We ran LDA on TaMoCo6 (P4/mmm) (remark: doubtful: it includes the strain energy of another functional's geometry) and found that its formation energy is -0.20 eV/atom. We ran HSE06@PBE on In2Al3P5 (Imm2) (+2% biaxial strain in the (100) plane) and found that its calculated E_gap is 1.83 eV. When TaWMoP3 (P-6m2) (P-6m2 order with 0% unlike pairs) is calculated with PBEsol, the formation energy is -0.76 eV/atom. We ran PBEsol on WTeO6 (P4mm, No. 99) and found that its electron effective mass is 0.32 m₀. We ran PBE on CoGe (Pm-3m, No. 221) (cell parameters taken from CoFe) and found that its calculated E_gap is 0.00 eV. Measurements on unstrained CoGe (P213) find a band gap of 0 eV (metallic, no gap). We ran PBE on Ni3Cu5 (P2/m) (remark: doubtful) and found that its density of states within about 0.2 eV of the Fermi energy is 0.861 states/eV per atom. When Ag3Cu3Sn2 (Amm2, No. 38) ((010) biaxial strain, ε = +2%) is calculated with PBE, the V/N is 17.5 Å^3/atom. When MnFe2Co8Ni (Cmm2) is calculated with SevenNet-l3i5 (machine-learned potential) (remark: without LO-TO splitting), the top zone-centre optical mode is 277 1/cm. We ran HSE06@PBE on ordered W0.5Mo0.5Se0.5Te1.5 (P3m1, No. 156) ((0001) biaxial strain, ε = -0.75%) and found that its calculated E_gap is 1.08 eV. When CrMnO4 (Cmmm) is calculated with PET-OMat-S (machine-learned potential) (remark: without LO-TO splitting), the top zone-centre optical mode is 668 1/cm. We ran SCAN on Hf5SiN8 (F-43m, No. 216) and found that its calculated E_gap is 1.40 eV. When ZnHfO3 (R3c, No. 161) is calculated with HSE06@PBE, the calculated min. direct gap is 5.438 eV.